compound; space group; case; theory; remark; result; observed
Ge15Si; P3m1; -; SCAN; -; calculated energy band gap 0.20 eV; -
WSi2; Fm-3m; -; DFT-r2SCAN; -; "density 7.950 g/cc; average distance from each atom to its closest neighbor 2.534 Å; a-axis lattice constant 5.853 Å; closest interatomic contact involving tungsten 2.534 Å"; WSi2 (C11b, I4/mmm): density = 9870 kg/m³, or 9.87 g/cm³
SnGe3Si2N8; Pm; -; DFT-PBE; doubtful; hole conductivity effective mass (directional harmonic mean) 1.916 m_e; -
GeAs2STe3; Imm2; -; rSCAN; -; atomic volume 27.4 Å3/atom; -
Ba2ZrTiO6; Fm-3m; +0.8% biaxial strain in the (110) plane; rigid-ion Morse (force field); -; atomic volume 13.9 Å3/atom; -
WHfC2; P4/mmm; lattice fixed to that of HfTiC2; PET-OMAD-S (machine-learned potential); -; incompressibility 285 GPa; -
Zn5Se2Te3; R3m; biaxial ε∥ = -1%, (10-10) plane; Stillinger-Weber (force field); -; atomic volume 25.8 Å3/atom; -
iron monoantimonide (FeSb); Cmcm; +1% equibiaxial strain in (001), other strain components zero; DFT-PBEsol; -; calculated energy band gap 0.00 eV; -
Cd2V2O7; C2/m; -; GW (G0W0 from PBE); -; calculated energy band gap 4.32 eV; -
InAl5Te3Se3; -; sheet; DFT-PBEsol; doubtful; ionization potential (IP) 5.42 eV; -
Cd3Pd; Pm-3m; lattice fixed to that of PdAu3; DFT-r2SCAN; doubtful; DOS within ~0.2 eV of EF 0.281 states/eV per atom; -
AlGa2Sc3N6; Cm; pressure: 8 GPa; DFT-PBEsol; -; calculated energy band gap 1.92 eV; -
AlBN2; P3m1; biaxial ε∥ = -2.4%, (0001) plane; SCAN; -; calculated energy band gap 4.49 eV; -
GaIn2N2As; P3m1; uniaxial strain ε = +1% along [0001]; PBE+D3; -; atomic volume 18.3 Å3/atom; -
AlB5P6; Cm; uniaxial strain ε = -1.6% along [100]; DFT-PBE; -; "a-axis lattice constant 5.685 Å; unit-cell edge length b 10.05 Å; c 5.761 Å; density 2.846 g/cc; average distance from each atom to its closest neighbor 1.994 Å; shortest bond length from P to its first coordination sphere 1.944 Å"; -
hafnium silicate (HfSiO4); F-43m; -; BLYP; -; atomic volume 23.7 Å3/atom; HfSiO4 (I41/amd): volume = 10.73 Å³/atom (diffraction)